Calculated properties

KNdS<sub>2</sub> (R-3m, rhombohedral) | PBEsol | volume: 26.5 Å³/atom; vs expt.: volume 27.39 Å³/atom (301 K, diffraction)
rutile MgF2 (P42/mnm) | LDA | volume: 10.7 Å³/atom; vs expt.: volume 10.88 Å³/atom (diffraction)
Al<sub>8</sub>Sb<sub>3</sub>P<sub>5</sub> (C2, monoclinic) | r2SCAN | volume: 24.7 Å³/atom
RbK2PtO4 (I-4m2) | r2SCAN | volume: 18.2 Å³/atom
Pt<sub>5</sub>Cu<sub>3</sub> (R-3m, rhombohedral) | EAM (force field) | volume: 13.4 Å³/atom
ScAgSnS<sub>4</sub> (Imma, orthorhombic) | HSE06 | volume: 22.3 Å³/atom
Sb3AsSe6 (P21/m) | HSE06+D3 | volume: 27.7 Å³/atom
Pd5PtCu4 (P2/m) | PBEsol | volume: 13.5 Å³/atom
MgZnGaPN<sub>4</sub> (Pc, monoclinic) | PET-OMAD-S+D3(BJ) (machine-learned potential) | volume: 10.6 Å³/atom
Al2Se3 (Cm) | r2SCAN | volume: 25.3 Å³/atom; vs expt.: Al2Se3 (Cc): volume 24.63 Å³/atom (diffraction)
CdHfN2 (P3m1) | PBEsol | volume: 13.4 Å³/atom
BaAuNiF<sub>6</sub> (C2, monoclinic) | HSE06 | volume: 17.2 Å³/atom
Li8SO3 (Pm-3m) | PBEsol | volume: 9.7 Å³/atom
Ti<sub>6</sub>Rh<sub>8</sub>NiPd (I4/mmm, tetragonal) | r2SCAN | volume: 14.4 Å³/atom
FePd<sub>2</sub>Pt<sub>2</sub> (Cm, monoclinic) | PBEsol | volume: 14.3 Å³/atom
Fe<sub>3</sub>PbGe<sub>2</sub> (P6/mmm, hexagonal) | PBEsol | volume: 15.0 Å³/atom
CaPtH₄ (No. 71) | PET-MAD-S 1.6 (machine-learned potential) | volume: 10.7 Å³/atom
Rh<sub>3</sub>Ni<sub>2</sub>Pt<sub>2</sub> (Cmcm, orthorhombic) | r2SCAN (remark: doubtful) | volume: 13.5 Å³/atom
SnSi<sub>8</sub>C (Cm, monoclinic) | r2SCAN | volume: 19.1 Å³/atom
Fe<sub>6</sub>NiPt (P4/mmm, tetragonal) | EAM (force field) | volume: 11.5 Å³/atom
Sn<sub>2</sub>S<sub>2</sub>SeTe (Pm, monoclinic) | rev-vdW-DF2 | volume: 26.2 Å³/atom
AuBi2F12 (P-1) | rev-vdW-DF2 (remark: doubtful: a reported test of magnetic order or of stability may not show what is said of it) | volume: 14.3 Å³/atom
Pb2CdSeTe2 (P3m1) | PET-MAD-S 1.6 (machine-learned potential) | volume: 30.8 Å³/atom
HgB2SnO6 (R-3) | r2SCAN | volume: 11.1 Å³/atom
Na<sub>3</sub>SmBr<sub>6</sub> (R-3, rhombohedral) | MACE-MPA-0 (machine-learned potential) | volume: 33.8 Å³/atom
Cr2Fe5 (I4/mmm) | PBEsol | volume: 10.9 Å³/atom
TaVMo<sub>2</sub>O<sub>11</sub> (R3m, rhombohedral) | vdW-DF-C09 | volume: 14.3 Å³/atom
Cs3K2CuSb2 (C2/m) | HSE06 | volume: 40.9 Å³/atom
PbGe<sub>2</sub>Br<sub>6</sub> (C2/m, monoclinic) | r2SCAN+rVV10 | volume: 31.4 Å³/atom
TiCo<sub>3</sub>Ni<sub>5</sub> (Imm2, orthorhombic) | PBEsol | volume: 10.8 Å³/atom
BaSrSi (Pnma) | MACE-MPA-0 (machine-learned potential) | volume: 35.5 Å³/atom
Ti<sub>8</sub>Co<sub>6</sub>PdPt (P2/m, monoclinic) | r2SCAN (remark: doubtful) | volume: 14.0 Å³/atom